| Compound | Symmetry | Method | Calculated band gap [eV] | expt. |
|---|---|---|---|---|
| Bi2Te2S | P63mc | DFT-HSE06 | 0.73 | Bi2Te2S (R-3m): band gap 0.22 eV (polycrystal, from the Seebeck coefficient against temperature) |
| Bi3NbO7 | C2221 | DFT-HSE06 | 3.05 | - |
| LaTiClF<sub>6</sub> | P4/nmm | DFT-HSE06 | 4.33 | - |
| Mn<sub>4</sub>CoBi<sub>2</sub> | I4/mcm | DFT-r2SCAN | 0.00 | - |